Calculated properties

With r²SCAN+D3(BJ), we obtain for Ti3VC2P2 [P-3m1] (+3.6% uniaxial strain along [0001], other dimensions held) a DOS near EF (about ±0.4 eV) of 0.447 states/eV per atom, an elastic strain energy of 18.71 meV per atom and a tension-positive uniaxial stress of 13.28 GPa.
Calculations on Ca3PSb [Pmmn] with HSE06 hybrid DFT yield a volumetric mass density of 3.121 g/cm^3, an avg. NN distance rNN of 2.944 Å, an a-axis length of 4.503 Å, a unit-cell edge length b of 7.134 Å, a lattice parameter c of 9.040 Å and a Ca-site bond length averaged over the 3 nearest neighbours of 2.964 Å.
Calculations on Pt3Ni4Cu [I4/mmm] with EAM (force field) (remark: without LO-TO splitting) yield a maximum zone-center phonon frequency (no LO-TO splitting) of 266 cm⁻¹.
Calculations on intermetallic Sc5AgAu4 [P4/mmm] with PET-OMat-S (machine-learned potential) yield a cell volume per atom of 20 Å³/atom.
Calculations on intermetallic Ti4NbMoNi2 [P4/mmm] with HSE06 hybrid DFT yield a formation enthalpy of -0.2 eV atom⁻¹.
With MACE-MPA-0 (machine-learned potential), we obtain for Pd2GaS3 [Cm] (remark: without LO-TO splitting) a maximum zone-center phonon frequency (no LO-TO splitting) of 379 cm⁻¹.
With DFT (PBEsol), we obtain for TiSnPt2S8 [C2/m] (+1.6% uniaxial strain along [001]) an elastic strain energy of 1.006 meV per atom and a tension-positive uniaxial stress of 1.063 GPa.
With evGW@r²SCAN, we obtain for W2CrSe4Te2 [P3m1] a calculated band gap of 0.8 eV.
Calculations on Cd3ZnSeTe3 [P3m1] with r2SCAN meta-GGA yield a bulk modulus K of 45 GPa.
Calculations on ScTe [P63/mmc] with r2SCAN meta-GGA yield a formation enthalpy of -1.3 eV atom⁻¹.
Calculations on Ga2Al4N3P3 [P3m1] with r2SCAN meta-GGA yield a formation enthalpy of -0.7 eV atom⁻¹.
With PET-OMAD-S (machine-learned potential), we obtain for Cu2CdSiSe2Te2 [Fmm2] a cell volume per atom of 25 Å³/atom.
Calculations on 4H-silver (+2% uniaxial strain along [11-20], other dimensions held) with HSE06 hybrid DFT yield a calculated band gap of 0.0 eV. Experimentally, unstrained Ag (phase not stated) has a band gap of 0 eV (a metal, no gap).
Calculations on Co5WSi4 (cobalt tungsten silicide) [P4/mmm] with HSE12s yield a DOS near EF (about ±0.2 eV) of 0.160 states/eV per atom, a spin polarisation in the vicinity of the Fermi level of 11.88 % and a maximum atom-resolved spin moment of 1.797 μB.
With optB88-vdW, we obtain for C9H11NO3 [P1] (at 1 GPa) (remark: doubtful: it relaxed to a cell whose proportions differ from the given one's by over 8%) a calculated band gap of 3.1 eV.
Calculations on TiPdNiGa [F-43m] with DFT (PBEsol) yield a DOS near EF (about ±0.2 eV) of 0.830 states/eV per atom, a Fermi velocity averaged over the Fermi surface of 2.805 10⁵ m/s, a Voigt–Reuss–Hill shear modulus of 30.37 GPa, a Young's modulus (Voigt–Reuss–Hill average) of 86.25 GPa, a C11 of 188.6 GPa and a C12 of 175.8 GPa.
Calculations on C18H4I4N4S4 [P-1] (at 2 GPa) with r²SCAN+D3(BJ) yield a cell volume per atom of 14 Å³/atom.
With r2SCAN meta-GGA, we obtain for Ca2MgAuN [P4/mmm] a C33 of 136.6 GPa, a C44 of 31.90 GPa, a ν_VRH of 0.274, a longitudinal acoustic velocity (polycrystalline average) of 4.660 km s⁻¹, a speed of sound (shear waves, polycrystal) of 2.598 km s⁻¹ and a Debye characteristic temperature from elastic data of 318.2 K.
Calculations on silver tantalate [C2/m] with DFT (PBEsol) yield a cell volume per atom of 13 Å³/atom. As measured, AgTaO3 (R3c) has a volume of 12.10 Å³/atom (diffraction).
Calculations on CaAg2Se4 [I41/a] (at 1 GPa) with DFT (PBEsol) yield a DOS near EF (about ±0.4 eV) of 0.310 states/eV per atom.
With r2SCAN meta-GGA, we obtain for GaSe2 (gallium selenide) [P1] (+2.4% uniaxial strain along [100]) a CBM effective mass of 0.25 m₀.
Calculations on intermetallic V2PdCu [P4/mmm] with PET-OMat-S (machine-learned potential) yield a C44 of 106.7 GPa and a ν_VRH of 0.328.
Calculations on Ga5AlN2As4 [Cm] with r2SCAN meta-GGA yield a DOS near EF (about ±0.4 eV) of 0.025 states/eV per atom.
With r2SCAN meta-GGA, we obtain for Fe6CSi2 [P-62m] (spins ferromagnetic) a formation enthalpy of -0.1 eV atom⁻¹.